DFT results

## Rb6MnO4 (space group P63mc)
DFT (r2SCAN) results
remark: not the ground state
magnetic moment per atom: 0.45 Bohr magnetons per atom

## Co2CuAl (space group P4/mmm)
WC results
magnetic moment per atom: 0.31 Bohr magnetons per atom

## MnAs (space group P63/mmc)
DFT-PBE results
magnetic moment per atom: 1.32 Bohr magnetons per atom
experiment: saturation moment per atom = 1.7 μB (NiAs type)

## ErS (space group F-43m), -0.75% biaxial strain in the (001) plane
DFT-PBE results
magnetic moment per atom: 1.19 Bohr magnetons per atom

## GeTi2VO8 (space group Cmm2)
DFT-PBE results
magnetic moment per atom: 0.08 Bohr magnetons per atom

## Ni3GeO5 (space group P4/nmm)
PBE+U results
magnetic moment per atom: 0.00 Bohr magnetons per atom

## NiHgF3 (space group Pm-3m)
PBE+U results
magnetic moment per atom: 0.41 Bohr magnetons per atom

## MnZnGeO4 (space group Pnma)
DFT (r2SCAN) results
magnetic moment per atom: 0.00 Bohr magnetons per atom

## Mn3B2HfO8 (space group Pmc21)
PBE+U results
magnetic moment per atom: 0.36 Bohr magnetons per atom

## ScCoP (space group Pnma)
DFT-PBE results
magnetic moment per atom: 0.00 Bohr magnetons per atom

## VFeP2S6 (space group C2), at 3 GPa
hybrid DFT (HSE06) results
magnetic moment per atom: 0.10 Bohr magnetons per atom

## Pd3Fe (space group Pmmn)
vdW-DF results
magnetic moment per atom: 1.02 Bohr magnetons per atom
experiment: Pd3Fe (Pm-3m): saturation moment per atom = 1.09 μB (experimental moment per formula unit)

## Lu2CoIn3 (space group P63/mmc), -1.2% uniaxial strain along [0001]
DFT-PBEsol results
magnetic moment per atom: 0.01 Bohr magnetons per atom

## FePt4Ni3 (space group P4mm)
DFT-PBE results
magnetic moment per atom: 0.81 Bohr magnetons per atom

## V2Sb3O8 (space group C2/c)
PBE+U results
magnetic moment per atom: 0.23 Bohr magnetons per atom

## CoFe (space group I41/amd)
DFT (LDA) results
magnetic moment per atom: 1.84 Bohr magnetons per atom
experiment: CoFe (ordered CsCl type, Pm-3m): saturation moment per atom = 2.5 μB (298 K, atomically ordered, approximate value)

## CoRhAl (space group P3m1)
DFT-PBEsol results
magnetic moment per atom: 0.35 Bohr magnetons per atom

## KLaCrO3 (space group C2), +2.4% biaxial strain in the (001) plane
hybrid DFT (HSE06) results
magnetic moment per atom: 0.00 Bohr magnetons per atom

## Y8CrIn3 (space group P63mc)
DFT-PBE results
magnetic moment per atom: 0.24 Bohr magnetons per atom

## CdMn3Se4 (space group P-3m1), at 1.5 GPa
DFT-PBEsol results
magnetic moment per atom: 0.62 Bohr magnetons per atom

## fct FePt
DFT (LDA) results
magnetic moment per atom: 1.53 Bohr magnetons per atom
experiment: net moment = 1.7 μB/atom

## GdLaO3 (space group P3m1)
WC results
magnetic moment per atom: 1.40 Bohr magnetons per atom

## Cs3MnBr5 (space group I4/mcm)
hybrid DFT (HSE06) results
magnetic moment per atom: 0.56 Bohr magnetons per atom

## RbLaRu2O6 (space group P4/mmm)
DFT-PBE results
magnetic moment per atom: 0.09 Bohr magnetons per atom

## Bi2RuFeO6 (space group R3), +3% biaxial strain in the (0001) plane, other dimensions held
DFT (r2SCAN) results
magnetic moment per atom: 0.48 Bohr magnetons per atom

## CsVAs2Te7 (space group C2)
hybrid DFT (HSE06) results
magnetic moment per atom: 0.18 Bohr magnetons per atom

## HfCoPt6 (space group P4/mmm)
DFT-PBEsol results
magnetic moment per atom: 0.00 Bohr magnetons per atom

## MnNi2In (space group Fm-3m), on the lattice of MnCu2In
DFT (LDA) results
magnetic moment per atom: 1.08 Bohr magnetons per atom
experiment: unstrained MnNi2In (Fm-3m): saturation moment per atom = 1.085 μB (low-temperature magnetization)

## EuMg2Sb2 (space group P-3m1), at 6 GPa
PBEsol+U results
magnetic moment per atom: 1.40 Bohr magnetons per atom
experiment: EuMg2Sb2 (trigonal CaAl2Si2-type, P-3m1) at ambient pressure: saturation moment per atom = 1.4 μB (single crystal, in a saturating field, 1.8 K, isothermal magnetization up to 5.5 T)

## TiTa2WCo8 (space group P3m1)
revTPSS results
magnetic moment per atom: 0.41 Bohr magnetons per atom

## ZnNi4O7 (space group C2/c)
DFT (r2SCAN) results
magnetic moment per atom: 0.00 Bohr magnetons per atom

## C15 TaCo2 (space group Fd-3m)
DFT-PBE results
magnetic moment per atom: 0.23 Bohr magnetons per atom